1. CrCl3 (Pm-3m), on the lattice of MoCl3: PBEsol+SOC DOS within ~0.2 eV of EF 1.297 states/eV per atom, largest on-site spin moment 2.885 μ_B, highest atom-resolved orbital moment mL in absolute value 0.086 μ_B; vs measured: unstrained CrCl3 (vacancy-ordered CdCl2 type): ordered moment = 3 μB (for Cr)
2. PdLa2As2 (P63/mmc), at 1.5 GPa: TASK DOS within ~0.2 eV of EF 0.093 states/eV per atom
3. PbTi3O (Pm-3m): MS-B86bl DOS within ~0.2 eV of EF 0.765 states/eV per atom, DOS spin polarization near EF -5.87 %, largest on-site spin moment 0.952 μ_B
4. SiC (P-4m2), +1% biaxial strain in the (001) plane: MS2 DOS within ~0.2 eV of EF 0.259 states/eV per atom, total energy per atom referenced to zero strain 1.630 meV atom⁻¹, mean biaxial stress (tension positive) 2.385 GPa
5. MoCrO6 (P4/mmm), on the lattice of WMoO6: r2SCAN DOS within ~0.2 eV of EF 0.505 states/eV per atom, largest on-site spin moment 1.565 μ_B
6. CrSi (P213): r2SCAN DOS within ~0.2 eV of EF 0.969 states/eV per atom
7. Zr4PSe5 (C2/m): HSE06 DOS within ~0.2 eV of EF 0.227 states/eV per atom
8. PtTlF3 (Pm-3m): r2SCAN DOS within ~0.2 eV of EF 0.263 states/eV per atom
9. Ga2B3NP4 (R3m): PBEsol DOS within ~0.2 eV of EF 0.107 states/eV per atom
10. CuLa (P63/mmc): LDA DOS within ~0.2 eV of EF 0.844 states/eV per atom
11. ZnAg2Pt6 (Fmmm), +3.6% biaxial strain in the (001) plane, other dimensions held: HSE06 DOS within ~0.2 eV of EF 0.553 states/eV per atom, total energy per atom referenced to zero strain 49.91 meV atom⁻¹, mean biaxial stress (tension positive) 12.86 GPa
12. Al4Ga2CdLa (P4/mmm): HSE06 DOS within ~0.2 eV of EF 0.253 states/eV per atom
13. Pb2CdBeAs4 (I-4): PBEsol DOS within ~0.2 eV of EF 0.090 states/eV per atom
14. Mn2GeAl (P4/mmm): PBEsol+SOC DOS within ~0.2 eV of EF 1.047 states/eV per atom, largest on-site spin moment 1.298 μ_B, highest atom-resolved orbital moment mL in absolute value 0.028 μ_B
15. V3Ir2 (P4/mmm): LDA DOS within ~0.2 eV of EF 0.976 states/eV per atom
16. AlRu5W2 (Amm2): HSE12 DOS within ~0.2 eV of EF 0.392 states/eV per atom
17. CaGe2P2 (R-3m), +1.6% biaxial strain in the (0001) plane: r²SCAN-L DOS within ~0.2 eV of EF 0.054 states/eV per atom
18. Sn2Tl4La3 (C2/m): SCAN+rVV10 DOS within ~0.2 eV of EF 0.301 states/eV per atom
19. Pt2CoCr (P4/mmm), +4.5% biaxial strain in the (001) plane: MGGAC DOS within ~0.2 eV of EF 1.130 states/eV per atom, DOS spin polarization near EF -26.16 %, largest on-site spin moment 3.190 μ_B
20. GaNiAgSc (P-3m1): PBEsol DOS within ~0.2 eV of EF 0.536 states/eV per atom, energy per atom referenced to the P63mc structure 4.99 meV atom⁻¹
21. SnAgGe2Te4 (P2/m), +1.5% uniaxial strain along [010], other dimensions held: TM DOS within ~0.2 eV of EF 0.465 states/eV per atom
22. NiCo (Pmma), at 20 GPa: PBEsol+SOC DOS within ~0.2 eV of EF 1.010 states/eV per atom, largest on-site spin moment 1.621 μ_B, highest atom-resolved orbital moment mL in absolute value 0.064 μ_B; vs measured: NiCo (alloy, Fm-3m) at ambient pressure: ordered moment = 1.8 μB (for Co, neutron diffuse scattering)
23. Ir2Np (Fd-3m): r2SCAN DOS within ~0.2 eV of EF 1.105 states/eV per atom, DOS spin polarization near EF 45.64 %, largest on-site spin moment 3.586 μ_B; vs measured: ordered moment = 0.6 μB (cubic Laves phase (MgCu2 type), for Np, neutron diffraction or Mössbauer)
24. gamma-MnS: PBEsol (remark: not the ground state) DOS within ~0.2 eV of EF 0.477 states/eV per atom, Fermi-surface average of vF 1.772 10⁵ m/s, DOS spin polarization near EF -48.92 %, largest on-site spin moment 4.280 μ_B, MAE per atom (> 0 for easy axis) -0.009 meV atom⁻¹, MAE density (easy axis if positive) -0.067 MJ/m³; vs measured: ordered moment = 5 μB (wurtzite, for Mn)